Computed values

Compound & Space group & lab value & Method & Remark & Volume [Å³/atom] \\
\hline
beta-uranium trioxide & - & UO3 (Pm-3m): volume = 18.06 Å³/atom (diffraction) & PET-OMATPES (a learned potential that was trained on r2SCAN), at its own relaxed structure and not DFT's & in space group P2_1/m & 15.3 \\
Th3P4-type La$_{3}$S$_{4}$ & - & volume = 23.52 Å³/atom (diffraction) & vdW-DF2 & - & 26.1 \\
zinc-blende copper(I) fluoride & - & - & vdW-DF3-opt2 & - & 14.0 \\
potassium tetraborate & P$\bar{1}$ & volume = 11.92 Å³/atom (diffraction) & LAK & - & 11.9 \\
Zr$_{2}$Co & I4/mcm & volume = 18.62 Å³/atom (diffraction) & r2SCAN+D3 & - & 18.3 \\
beta-nickel monoaluminide & - & volume = 11.96 Å³/atom (diffraction) & DFT (PBEsol) & - & 11.7 \\
B27 titanium monosilicide & - & - & r2SCAN-L & - & 14.7 \\
MnSiO3 & P21/c & volume = 11.39 Å³/atom (diffraction) & r2SCAN+rVV10 & - & 11.3 \\
nickel phosphorus trisulfide & C2/m & - & r2SCANh & - & 19.6 \\
CsCl-type rhodium aluminide & - & - & HSE06 hybrid DFT & - & 13.1 \\
CeOs4P12 & Im-3 & - & HSE06+D3 & - & 14.8 \\
hexagonal Pd2Ge & P-62m & - & r2SCAN meta-GGA & - & 15.1 \\